Simulation summary

GeP in R-3m / r2SCAN+D3(BJ) / computed energy gap: 0.00 eV; vs observed: GeP (C2/m): band gap = 0.9 eV
CdO in P63/mmc / r2SCAN+D4+SOC / computed energy gap: 0.19 eV; vs observed: CdO (phase not stated): band gap = 0.84 eV (indirect)
ordered InP0.5As0.5(100) in Pca2_1, orthorhombic, 10.9 Å film / GGA-PBEsol / computed energy gap: 0.50 eV
tin zinc selenide SnZnSe2 in P6_3mc, hexagonal, two-dimensional crystal, 3 layers / HSE06+D3(BJ) / computed energy gap: 0.35 eV
La4Zn4Si3Ge in C2, monoclinic / r²SCAN / computed energy gap: 0.00 eV
Li4Al2Ga2Te5Se3 in P1, triclinic / PBE0 / computed energy gap: 3.42 eV
CsMnBiCl6 in P312 / r2SCAN+rVV10 / computed energy gap: 3.65 eV
Al2Ge2O7(001) in C2/c, monoclinic, 13.7 Å film / HSE06@PBE / computed energy gap: 5.39 eV
iron bismuth oxide FeBiO4 in I4_1md, tetragonal / r²SCAN / computed energy gap: 0.00 eV
AuAl8 intermetallic in I4/mmm, tetragonal / HSE / computed energy gap: 0.00 eV
VFePt2 intermetallic in Pmmn, orthorhombic, (100) surface plane, 8.6 Å film / PBEsol+DMFT / computed energy gap: 0.00 eV
SrTcO3 in C2/m, (100) surface, 6.1 Å film / PBEsol+DMFT / computed energy gap: 0.85 eV
Pt5PdCu4 intermetallic in P4/mmm, tetragonal, (110) surface plane, 7.7 Å film / HISS / computed energy gap: 0.00 eV
PdAu4In intermetallic, slab cut parallel to the (100) plane, about 9 Å thick (on the ordered crystal's own axes), with Ni for the outermost Au / HSE / computed energy gap: 0.00 eV
HfZr2Ag intermetallic, slab cut parallel to the (110) plane, about 9 Å thick / GGA-PBEsol / computed energy gap: 0.00 eV
ordered Hg0.5Zn0.5S(100) in Pna2_1, orthorhombic, 10.2 Å film / HSE12s / computed energy gap: 2.23 eV
Hf2Au3Cu intermetallic, slab cut parallel to the (110) plane, about 7 Å thick, with Ag for the outermost Au / BEEF-vdW / computed energy gap: 0.00 eV
SnSSe in P2/m, monoclinic / r²SCAN / computed energy gap: 1.22 eV; vs observed: SnSSe (alloy, P-3m1): band gap = 1.59 eV (nanostructure, diffuse reflectance)
Ti6CuGa2 intermetallic in P-62m, hexagonal / HSE12 / computed energy gap: 0.00 eV
CsPo in P63/mmc, (11-20) surface, 12.4 Å film / HSE / computed energy gap: 0.00 eV
MgCd2Hg2Te5 in R3m / HSE / computed energy gap: 0.81 eV
ordered Ga0.8Al0.2P(11-20) in R3m, rhombohedral, 7.7 Å film / GGA-PBEsol / computed energy gap: 1.14 eV
scandium chromium telluride ScCr2Te4 in C2/m, monoclinic, (110) surface plane, 11.3 Å film / HSE / computed energy gap: 0.00 eV
Zr3NbBi intermetallic in C2/m, monoclinic, (100) surface plane, 10.9 Å film / OFR2 / computed energy gap: 0.00 eV